* cubic Cu₄LiY (space group F4̄3m): HSE06 (remark: without LO-TO splitting) highest zone-center phonon 315 cm-1
* tetragonal BaFLaS₂ (space group P4/nmm): revPBE0 (remark: without LO-TO splitting) highest zone-center phonon 374 cm-1
* cubic perovskite BaO₃Si: B3PW91 (remark: without LO-TO splitting) highest zone-center phonon 536 cm-1
* tetragonal Au₂HfRh (space group P4/mmm): BEEF-vdW (remark: without LO-TO splitting) highest zone-center phonon 167 cm-1
* orthorhombic Be₂Hg₂STe₃ (space group Pmm2), ε_biax = -2% in the (001) plane: PBEsol (remark: without LO-TO splitting) highest zone-center phonon 502 cm-1
* Ca2AlF8 (space group C2/m): PBEsol (remark: without LO-TO splitting) highest zone-center phonon 605 cm-1
* tetragonal Ge₁₃Pb (space group I4̄m2): PBEsol (remark: without LO-TO splitting) highest zone-center phonon 277 cm-1
* InGa4P3Sb2 (space group R3m): PBEsol (remark: without LO-TO splitting) highest zone-center phonon 354 cm-1
* orthorhombic C₃W₄ (space group Cmmm): PET-MAD-S 1.6 (machine-learned potential) (remark: without LO-TO splitting) highest zone-center phonon 756 cm-1
* YAgCu (space group I4mm): PBEsol (remark: without LO-TO splitting) highest zone-center phonon 189 cm-1
* tetragonal zircon BiO₄V, ε_biax = +0.75% in the (001) plane: HSE06 (remark: without LO-TO splitting) highest zone-center phonon 898 cm-1 [experimental value: unstrained BiO4V (I41/amd): highest zone-centre phonon = 858 cm⁻¹ (Raman)]
* rhombohedral CuPd₂Sn₄ (space group R3̄m), shear strain of +1.8% between the [0001] and [11̄00] directions: r2SCAN (remark: without LO-TO splitting) highest zone-center phonon 214 cm-1
* rhombohedral ordered Mg₀.₂₅Zn₀.₇₅S (space group R3m), at the lattice parameters of MgZn₃Se₄: PET-MAD-S 1.6 (machine-learned potential) (remark: without LO-TO splitting) highest zone-center phonon 325 cm-1
* monoclinic In₂Na₂SeTe₃ (space group C2): optPBE-vdW (remark: without LO-TO splitting) highest zone-center phonon 185 cm-1
* tetragonal Al₅AsBi₂P₂ (space group I4̄m2): HISS (remark: without LO-TO splitting) highest zone-center phonon 433 cm-1
* MnCuGa (space group P63/mmc), +0.8% biaxial strain in the (11-20) plane: r2SCAN (remark: without LO-TO splitting) highest zone-center phonon 268 cm-1
* MgZnSeS (space group I41md): PET-MAD-S 1.6 (machine-learned potential) (remark: without LO-TO splitting) highest zone-center phonon 289 cm-1
* rhombohedral AlAsCdS (space group R3m), at the lattice parameters of CdGaAsS: PET-OMAD-S (machine-learned potential) (remark: without LO-TO splitting) highest zone-center phonon 405 cm-1
* tetragonal ordered Mg₀.₅Hg₀.₅Se (space group I4̄2d): r2SCAN (remark: without LO-TO splitting) highest zone-center phonon 288 cm-1
* tetragonal Cl₅NbRb₂Se (space group I4mm): r2SCAN (remark: without LO-TO splitting) highest zone-center phonon 344 cm-1
* antifluorite Li2Te (space group Fm-3m): LC-ωPBE (remark: without LO-TO splitting) highest zone-center phonon 322 cm-1
* beta′-MoO3 (space group P21/c), -2% biaxial strain in the (001) plane: r2SCAN (remark: without LO-TO splitting) highest zone-center phonon 1029 cm-1 [experimental value: unstrained MoO3 (α, orthorhombic, Pnma): highest zone-centre phonon = 995 cm⁻¹ (powder, Raman-active modes only, Raman scattering)]
* tetragonal Be₂GeP₄Sn (space group I4̄), ε_biax = -1% in the (001) plane: PBEsol (remark: without LO-TO splitting) highest zone-center phonon 627 cm-1
* trigonal BiCsHIn (space group P3m1): LDA (remark: without LO-TO splitting) highest zone-center phonon 1426 cm-1
* monoclinic ordered Sn₀.₂₅Si₀.₁₂₅Ge₀.₆₂₅ (space group Cm), +3% biaxial strain in (001), no Poisson relaxation: PBEsol (remark: without LO-TO splitting) highest zone-center phonon 342 cm-1
* monoclinic Ni₂Pt₂W (space group C2/m): HSE06 (remark: without LO-TO splitting) highest zone-center phonon 228 cm-1
* Mg3Pt4Zn (space group I4/mmm): HSE06 (remark: without LO-TO splitting) highest zone-center phonon 338 cm-1
* tetragonal GaGeTi₄ (space group P4/mmm): PBEsol (remark: without LO-TO splitting) highest zone-center phonon 302 cm-1
* tetragonal Mg₂Pd₃Y (space group P4/mmm): HSE12s (remark: without LO-TO splitting) highest zone-center phonon 272 cm-1
* P (space group P2/m), +0.5% uniaxial strain along [010]: HSE06+D3(BJ) (remark: without LO-TO splitting) highest zone-center phonon 493 cm-1 [experimental value: unstrained P (orthorhombic A17 black phosphorus, Cmce): highest zone-centre phonon = 467 cm⁻¹ (Raman)]
* tetragonal C₄GePb₅ (space group I4̄m2): PET-OMat-S (machine-learned potential) (remark: without LO-TO splitting) highest zone-center phonon 490 cm-1
* HfIn3N4 (space group Pm-3m): GFN1-xTB (tight binding) (remark: without LO-TO splitting) highest zone-center phonon 311 cm-1